Crystal & Space group & Case & Method & Remark & Result & experiment \\
\hline
ZrHfCN & Cm & - & DFT-PBEsol & - & N(E) within ~0.2 eV of E$_{F}$ 0.242 states/eV per atom & - \\
Ge2 S1 Se1 & #31 & - & DFT-HSE06 & - & calculated direct gap E$_{g}$,dir 1.746 eV & Ge2 S1 Se1 (alloy, Pnma): smallest direct gap 1.38 eV (polarised absorption and photoreflectance) \\
Cd1 Hg1 Se4 Zn2 & #156 & +2% biaxial strain parallel to (0001) & PET-OMAD-S (machine-learned potential) & - & strain energy 5.734 meV/atom; mean in-plane stress (negative in compression) 1.749 GPa & - \\
Mg1 O1 & #166 & +1.5% biaxial strain parallel to (0001) & DFT-PBEsol & doubtful & harmonic average of the effective mass of holes over crystal directions 1.242 m_0 & - \\
Nb$_{4}$C$_{3}$Si MAX phase & - & - & DFT-PBEsol & - & volume 12.3 Å^3/atom & - \\
La2YLuO6 & P3m1 & at 3 GPa & HSE06@PBE & - & calculated band gap E$_{g}$ 5.60 eV & - \\
La1 Ni2 Si1 & #166 & applied [0001]–[11$\bar{2}$0] shear of +2.25% & DFT-r2SCAN & - & ⟨d$_{NN}$⟩ 2.506 Å; minimum first-shell distance around Si 2.346 Å; longest Si bond length in the first coordination shell 2.353 Å & - \\
Pt2Si & I4/mmm & - & DFT-PBEsol & - & N(E) within ~0.2 eV of E$_{F}$ 0.248 states/eV per atom; mean carrier speed at the Fermi energy 10.52 10⁵ m/s & - \\
S1 Se1 Sn1 & #156 & - & optB86b-vdW & - & volume 24.6 Å^3/atom & - \\
La5YO9 & P3m1 & - & DFT (LDA) & - & volume 15.2 Å^3/atom & - \\
Li1 Pd1 Pt6 & #123 & uniaxial [001] strain of -1% & rSCAN & - & N(E) within ~0.2 eV of E$_{F}$ 0.988 states/eV per atom & - \\
Ge & #206 & - & DFT-PBEsol & - & density 5.778 g/cm³; ⟨d$_{NN}$⟩ 2.453 Å; unit-cell parameter a 6.938 Å; minimum Ge–neighbor distance d$_{min}$ 2.453 Å & density 5.846 g/cm³ (δ, cubic, metastable, decompressed from high pressure), a = 6.932 Å \\